Computed values

Crystal; Space group; Case; Theory; Result; lab value
tetragonal CuAl2AsSe2; I-4m2, #119; temperature: 300, mass of: Al, mass: 70.0; Boltzmann equation in r2SCAN, with Al's mass set to 70; "wave-like tunneling fraction of the lattice thermal conductivity at 300 K from the Boltzmann transport equation in r2SCAN with the mass of one element altered 1.17 %; r2SCAN BTE 4ph share of heat-carrying phonon scattering at T = 300 K with mass substitution on one element 15.0 %; mean free path Λ_50 at which the normalized cumulative κ_lat reaches 0.5 (r²SCAN BTE, one element's mass modified, T = 300 K) 126.5 nm; lattice thermal conductivity along the a axis at 300 K from the Boltzmann transport equation in r2SCAN with the atomic mass of one element changed 10.20 W m⁻¹ K⁻¹; b-axis lattice thermal conductivity at 300 K (BTE, r2SCAN) with the atomic mass of one element changed 10.20 W m⁻¹ K⁻¹; κ_ph ∥ c (300 K, phonon BTE, DFT-r2SCAN, modified mass for one element) 5.79 W m⁻¹ K⁻¹"; -
orthorhombic YPdGa2; Cmcm, #63; -; r2SCAN; magnetic moment 0.00 μB per atom; -
orthorhombic ZrMnSi2; Immm, #71; (100) slab; PBEsol; surface energy σ 2.29 J/m2; -
monoclinic aluminum niobate; P2/c, #13; (11-1) slab; r2SCAN; surface energy σ 1.05 J/m2; -
double perovskite Ba2ScNbO6; -; -; r2SCAN; "ρ 6.04 g/cm³; E_compound − E_competing phases -88 meV per atom; cohesive energy E_c 6.56 eV atom⁻¹"; -
orthorhombic Sr5Nb5O17; Pnnm, #58; -; r2SCAN, from the Fermi surface; direction-averaged plasma frequency 1.41 eV; -
monoclinic Mg4VO5; C2/m, #12; temperature: 300, grain: 50; r2SCAN+U; "Γ_4ph/Γ_total of heat-carrying phonons at 300 K (r2SCAN+U, BTE) 6.4 %; r2SCAN+U BTE phonon MFP at 50% thermal conductivity accumulation at 300 K 47.3 nm; normalised phonon thermal conductivity κ_ph/κ_ph,bulk at grain size d = 50 nm and T = 300 K (r2SCAN+U) 49.1 %"; -
hexagonal zinc metatitanate; -; -; r2SCAN+rVV10; calculated Kane parameter E_p for the transition across the lowest direct bandgap 0.03 eV; -
trigonal Mg2ZnO3; P-3m1, #164; -; DD-r2SCANH with spin-orbit coupling; excess of the smallest direct bandgap over the fundamental bandgap at the DD-r2SCANH level 0.12 eV; -
monoclinic vanadium sesquioxide; -; -; derived from Berry phases for the Born charges (r2SCAN+U); largest principal Born effective charge of V 4.06 e; -
triclinic Bi2AlSe2BrCl4; P-1, #2; -; r2SCAN+rVV10; atomic volume 27.7 A^3/atom; volume = 28.38 Å³/atom (293 K, diffraction)
hexagonal LaNi3Si2; P6_3/mmc, #194; -; linear response in r2SCAN; total EPC strength 0.53; -
orthorhombic CuInSeS; I2_12_12_1, #24; -; r2SCAN+rVV10; "κ_L along a at 300 K (BTE, r2SCAN) 7.03 W m⁻¹ K⁻¹; κ_ph(300 K) parallel to b from the Peierls–Boltzmann equation at the r²SCAN level 6.86 W m⁻¹ K⁻¹; phonon thermal conductivity along the c axis at 300 K from r2SCAN Boltzmann transport calculations 6.46 W m⁻¹ K⁻¹; MFP below which phonons contribute 50% of κ_lat at 300 K (r²SCAN, BTE) 199.5 nm; direction-averaged phonon thermal conductivity of the isotopically pure crystal at 300 K from the Boltzmann transport equation with r2SCAN 6.83 W m⁻¹ K⁻¹; four-phonon contribution to the total scattering rate of heat-carrying phonons at 300 K (BTE, r2SCAN) 18.7 %"; -
orthorhombic Ce2FeO5; Pnma, #62; -; r2SCAN; "ρ 6.02 g/cm³; E_compound − E_competing phases 57 meV per atom; cohesive energy E_c 6.44 eV atom⁻¹"; -
tetragonal RaMnPF; P4/nmm, #129; -; r2SCAN; magnetic moment 0.00 μB per atom; -
D03-ordered triiron aluminide; -; -; r2SCAN, from the optical spectrum; plasma frequency ω_p of the free electrons 6.48 eV; -
TiV2C; Cmcm; -; G₀W₀@r2SCAN; "τ_e at 2 eV (G₀W₀) 6.2 fs; electron λ_inel (2 eV, G₀W₀) 1.5 nm; electron λ_inel (5 eV, G₀W₀) 0.3 nm; τ_h at 2 eV (G₀W₀) 3.1 fs; inelastic scattering length of holes at 2 eV in the G0W0 approximation 0.5 nm"; -
orthorhombic YScSe3; Cmcm, #63; -; HSE06; calculated min. direct gap 1.42 eV; -
orthorhombic HfZr2N; C222_1, #20; (131) slab; r2SCAN; surface energy σ 2.00 J/m2; -
Ga4GeSb2Se; I-4; -; r2SCAN; "high-frequency dielectric constant 14.34; lowest optical phonon frequency ω_opt(Γ) 63 1/cm; ω_max(Γ) with LO–TO splitting 275 1/cm; inverse effective dielectric constant (1/ε_∞ − 1/ε_0) 0.01064"; -
trigonal Dy2CF2; P-3m1, #164; -; r2SCAN+rVV10; "maximum M_2 (longitudinal acoustic mode) 12.83 10⁻¹⁵ s³/kg; Brillouin figure (n⁷p²/ρv)_max 283 10⁻⁹ m² s/kg; pressure coefficient of the mean refractive index 2.94 10⁻³ per GPa; largest stress-optical coefficient 16.62 per TPa"; -
orthorhombic Zr3PdC; Cmcm, #63; (010) slab; r2SCAN; surface energy σ 1.77 J/m2; -
A15 Mo3Ir; -; (211) slab; PBEsol; surface energy σ 3.14 J/m2; -
tetragonal Cd4Se3S; I-42m, #121; -; r2SCAN+rVV10; magnetic moment 0.00 μB per atom; -